DFT results

HSE06@PBE predicts that HfSi4C5 (space group I-4) (on the lattice of GeSi4C5) has a calculated direct gap E$_g$,dir of 2.789 eV. SCAN gives 4H-carborundum ((0001) in-plane biaxial strain of +1.5%) a calculated direct gap E$_g$,dir of 3.774 eV. When unstrained SiC (3C, F-43m) is measured, the smallest direct gap is 6.0 eV (298 K). r2SCAN predicts that GeSiO4 (space group P21) has a calculated direct gap E$_g$,dir of 4.610 eV. HSE06@PBE gives a sheet of WS2 a calculated direct gap E$_g$,dir of 2.318 eV. HSE06@PBE predicts that a 2D sheet of SnSe$_2$ (stannic selenide) (uniaxially strained in-plane by +1.2%, normal to a shortest lattice vector) has a calculated direct gap E$_g$,dir of 1.738 eV. GW (G0W0 from PBE) predicts that cubic strontium zirconium trioxide (space group No. 221) has a calculated direct gap E$_g$,dir of 5.302 eV. PBEsol gives perovskite MgGeO3 (space group Pnma) (+3% uniaxial strain along [001], other dimensions held) a calculated direct gap E$_g$,dir of 2.759 eV. As measured, unstrained MgGeO3 (Pbca) has an optical gap of 5.68 eV (polycrystal, 295 K, diffuse reflectance). HSE06 predicts that ordered In$_{0.2}$Ga$_{0.8}$As (space group No. 160) (P = 8 GPa) has a calculated direct gap E$_g$,dir of 1.495 eV. When In0.2Ga0.8As (alloy, F-43m) is measured, the band gap is 1.13 eV (film, 300 K, direct, epitaxial single crystal on (100) GaAs, n = 1e17 to 1e18 cm-3, electroreflectance).